Within optB88-vdW, rhombohedral Al4PAsSb2 (R3m) is found to have a volume of 26 Å³ per atom. Sc2MnNiAu8 (I4/mmm) was studied in AM05, where its magnetic moment per atom equals 0.3 μB/atom. rhombohedral B4PAsSb2 (R3m) was studied in r2SCAN, where its volume equals 15 Å³ per atom. cubic AlKCs2H6 (Fm-3m) was studied in DD-RSH-CAM, where its theoretical electronic band gap equals 5.0 eV. Within PET-OMat-S (machine-learned potential), Sc2InYN4 (C2/m) is found to have a lowest zone-center optical phonon frequency (negative if imaginary) of 113.1 cm^-1. Within r2SCAN, Ir2Si (Fm-3m) is found to have a formation enthalpy of -0.5 eV per atom. Within evGW@r2SCAN, pseudowollastonite-type strontium metasilicate (under biaxial strain of +3.6% in the (001) plane) is found to have a theoretical electronic band gap of 7.7 eV. Within SG4, trigonal K2FrF3 (P-3m1) (uniaxial ε_[0001] = +2.4%, ε⊥ = 0) is found to have a theoretical electronic band gap of 5.2 eV. trigonal In3Pd2 (P-3m1) (uniaxial [0001] strain of -1.2%) was studied in HSE06, where its DOS within ~0.2 eV of EF equals 0.229 states/eV per atom, its E(ε) − E(0) equals 1.554 meV per atom and its uniaxial stress (+ tensile, − compressive) equals -2.382 GPa. Within rev-vdW-DF2, tetragonal Ni2PdPtSi2 (P4mm) is found to have a volume of 13 Å³ per atom. trigonal TiCrSi3C5 (P3m1) (under biaxial strain of -0.5% in the (0001) plane) was studied in r2SCAN, where its volume equals 11 Å³ per atom. Within MS-PBEl, tetragonal GaKPo2 (I4/mcm) is found to have a theoretical minimum direct band gap of 0.710 eV. monoclinic sodium triniobate (NaNb3O8) (C2/c) was studied in PBEsol, where its Debye temperature derived from elastic moduli equals 474.8 K. rhombohedral CuNi2PdSc4 (R-3m) (+1.5% [0001]/[1-100] shear strain) was studied in r2SCAN+SOC, where its DOS within ~0.2 eV of EF equals 0.622 states/eV per atom, its E(ε) − E(0) equals 0.570 meV per atom and its τ equals 0.725 GPa. LaInAlGe2 (P3m1) was studied in r2SCAN, where its volume equals 24 Å³ per atom. Within r2SCAN+rVV10, monoclinic Mo2W2Te5SSe2 (Pm) is found to have an electron effective mass of 0.87 m_e. Within revTPSS, rhombohedral Bi2Au3La3SbH3 (R3) (remark: doubtful: it includes the strain energy of another functional's geometry) is found to have a formation enthalpy of -0.6 eV per atom. Within PET-OMAD-S (machine-learned potential), monoclinic MoTiC (Cm) is found to have a volume of 12 Å³ per atom. orthorhombic strontium peroxide (SrO2) (Cmcm) (uniaxial ε_[100] = -3%, ε⊥ = 0) was studied in r2SCAN+D4, where its lowest zone-center optical phonon frequency (negative if imaginary) equals 74.65 cm^-1, its mean high-frequency relative permittivity equals 2.712 and its static refractive index n(0) averaged over directions equals 1.647. Within LDA, 4H-silicon carbide (uniaxial [11-20] strain of +0.8%) is found to have a volume of 10 Å³ per atom. Experiment gives unstrained SiC (R3m) a volume of 10.33 Å³/atom (diffraction). tetragonal Au5SiP (P4/mmm) was studied in r2SCAN, where its volume equals 18 Å³ per atom. monoclinic W2NbTa (P2/m) was studied in r2SCAN, where its DOS within ~0.2 eV of EF equals 0.736 states/eV per atom, its mean Fermi speed equals 5.544 10⁵ m/s, its Drude ħω_p (rms average over x, y and z) equals 7.484 eV and its mean ρ0 × λ over crystal directions equals 6.961 10⁻¹⁶ Ω m². Within LDA, orthorhombic ZnSbI (Cmcm) is found to have a formation enthalpy of -0.4 eV per atom. orthorhombic Au2Pd8FeCr (Fmmm) was studied in BLYP (remark: not the ground state), where its DOS within ~0.4 eV of EF equals 1.081 states/eV per atom, its spin polarization ratio near the Fermi energy equals 5.40 % and its largest atomic spin magnetic moment equals 3.181 μB. Within HSE06, W2IrRu (I4/mmm) is found to have a lowest zone-center optical phonon frequency (negative if imaginary) of 129.6 cm^-1. Within r2SCAN, orthorhombic GeSi2 (Imma) (uniaxial [010] strain of -1%) is found to have an E(ε) − E(0) of 1.135 meV per atom and a uniaxial stress (+ tensile, − compressive) of -1.685 GPa. Ga4SnAs2Se (I-42m) was studied in HSE06, where its theoretical electronic band gap equals 0.8 eV. MgHg2ZnS4 (R3m) was studied in optB88-vdW, where its theoretical minimum direct band gap equals 0.453 eV. tetragonal InZn2AgO4 (I-42m) (uniaxial ε_[110] = -3%, ε⊥ = 0) was studied in PBEsol, where its lowest zone-center optical phonon frequency (negative if imaginary) equals 20.66 cm^-1. Within PET-MAD-S 1.6 (machine-learned potential), orthorhombic WHf2N3 (Immm) is found to have a formation enthalpy of -1.2 eV per atom. Within r2SCAN, rhombohedral Zn3Mg2S2Se3 (R3m) is found to have a lattice parameter a of 4.000 Å, a lattice parameter c of 49.21 Å, a mass per unit volume of 3.987 g/cm3 and a nearest-neighbor distance averaged over all atoms of 2.423 Å. monoclinic CdSrBaSb2 (Cm) was studied in r2SCAN, where its directionally averaged hole effective mass (harmonic mean) equals 0.270 m_e, its maximum phonon frequency at Γ (simulation cell) equals 141.2 cm^-1 and its E_mix (ref. Ba2CdSb2 and Sr2CdSb2, both Cmc21) equals 5.379 meV per atom.